Calculations on monoclinic Sn2Ge3S2Te3 (Cm) (-0.8% uniaxial strain along [010]) with LDA yield a volume per atom of 24.9 Å^3/atom.
With PBEsol, we obtain for hexagonal zirconium nitride (P6_3/mmc) (+0.5% uniaxial strain along [0001]) a volume per atom of 11.8 Å^3/atom. As measured, unstrained ZrN (Fm-3m) has a volume of 11.99 Å³/atom (diffraction).
With LDA, we obtain for LuPtNiSi2 (I4mm) a volume per atom of 15.2 Å^3/atom.
With PBEsol, we obtain for orthorhombic Zn7SSe6 (Imm2) (-1.2% uniaxial strain along [100]) a volume per atom of 21.8 Å^3/atom.
Calculations on NbZr4N5 (Immm) with SevenNet-0 (machine-learned potential) yield a volume per atom of 12.1 Å^3/atom.
Calculations on hexagonal tantalum phosphide (P6_3/mmc) (at 7.5 GPa) with PBE yield a volume per atom of 15.3 Å^3/atom.
With GFN1-xTB (tight binding), we obtain for trigonal Ge7Si (P3m1) (-1.5% uniaxial strain along [11-20]) a volume per atom of 23.9 Å^3/atom.
With PBEsol, we obtain for tetragonal TaVO4 (tantalum vanadium oxide) (P-42_1m) (spins alternating (100) planes) a volume per atom of 10.9 Å^3/atom.
With PBEsol, we obtain for rhombohedral Hf3Ti2N5 (hafnium titanium nitride) (R-3m) a volume per atom of 10.6 Å^3/atom.
Calculations on tetragonal HgZn2Sn3P6 (mercury zinc tin phosphide) (P-4m2) (+1.5% biaxial strain in the (001) plane) with PET-OMat-S (machine-learned potential) yield a volume per atom of 24.6 Å^3/atom.
With PBE, we obtain for monoclinic Nb5VN3 (niobium vanadium nitride) (Cm) (+1.5% biaxial strain in the (001) plane) a volume per atom of 13.3 Å^3/atom.
With LDA, we obtain for monoclinic TiTaAl6 intermetallic (C2/m) a volume per atom of 15.2 Å^3/atom.
With PBE+U, we obtain for K3MnF7 (P4/mbm) a volume per atom of 16.5 Å^3/atom.
Calculations on Pb2Ge3Si3 (Cm) with PW91 yield a volume per atom of 26.7 Å^3/atom.
Calculations on RuNiBi2 (P-3m1) (-0.8% biaxial strain in the (0001) plane) with MACE-MPA-0 (machine-learned potential) yield a volume per atom of 20.1 Å^3/atom.
With optB86b-vdW, we obtain for MgZr2N3I (P4/mmm) a volume per atom of 15.4 Å^3/atom.
With PBEsol, we obtain for orthorhombic AgPt2SbO4 (Immm) a volume per atom of 13.0 Å^3/atom.
Calculations on trigonal Pb3C2Ge (P3m1) (+1.5% biaxial strain in the (0001) plane) with MACE-MPA-0 (machine-learned potential) yield a volume per atom of 22.8 Å^3/atom.
With SCAN, we obtain for cubic VGe3 (vanadium germanide) (Pm-3n) (remark: doubtful) a volume per atom of 16.1 Å^3/atom.
Calculations on tetragonal BAlN2 (P4/mmm) with PBEsol yield a volume per atom of 7.0 Å^3/atom.
Calculations on hexagonal Lu2InGaO6 (lutetium indium gallium oxide) (P-6m2) with PET-OMat-S (machine-learned potential) yield a volume per atom of 13.1 Å^3/atom.
Calculations on monoclinic Co3Ni2Si10 (cobalt nickel silicide) (C2/m) with PBE yield a volume per atom of 12.9 Å^3/atom.
Calculations on alpha-NiS (P63/mmc) (started as P63/mmc) with MACE-MPA-0 (machine-learned potential) yield a volume per atom of 13.5 Å^3/atom. Experiment gives it a volume of 13.71 Å³/atom (300 K, diffraction).
With r2SCAN, we obtain for rhombohedral Bi4Se3 (bismuth selenide) (R-3m) a volume per atom of 31.7 Å^3/atom. In the lab, it shows a volume of 30.08 Å³/atom (diffraction).